HSE06 predicts that Rb2CuSb [Cmcm] has a theoretical E<sub>gap</sub> of 1.87 eV.
In the lab, PbBr2 (Pnma) shows an optical gap of 3.93 eV (8 K, two-photon excitation spectroscopy). HSEsol gives PbBr<sub>2</sub> [P2<sub>1</sub>/c] a theoretical E<sub>gap</sub> of 3.38 eV.
HSE06 predicts that Sr2ZrO4 [Cmce] has a theoretical E<sub>gap</sub> of 4.99 eV.
r²SCAN+rVV10 gives Rb<sub>4</sub>N<sub>5</sub>S<sub>2</sub>(N<sub>3</sub>) [Pmm2] a theoretical E<sub>gap</sub> of 2.08 eV.
PBE predicts that WBeB [Pnma] has a theoretical E<sub>gap</sub> of 0.00 eV.
r²SCAN gives Cu<sub>9</sub>O<sub>8</sub> [Pmmm] a theoretical E<sub>gap</sub> of 0.27 eV.
HSE06 gives NbI4 [Cc] a theoretical E<sub>gap</sub> of 0.90 eV.
HSEsol predicts that orthorhombic TlF [Pbcm] has a theoretical E<sub>gap</sub> of 3.55 eV.
DD-RSH-CAM with spin-orbit coupling gives Li4ZnP2 [R3m] a theoretical E<sub>gap</sub> of 2.08 eV.
HSE06 predicts that CsSbBr<sub>6</sub> [R-3] has a theoretical E<sub>gap</sub> of 2.01 eV.
r²SCAN gives Ca<sub>2</sub>PbS<sub>3</sub> [P-3m1] a theoretical E<sub>gap</sub> of 2.54 eV.
HSE06 predicts that SrAgSb [P63/mmc] has a theoretical E<sub>gap</sub> of 0.47 eV.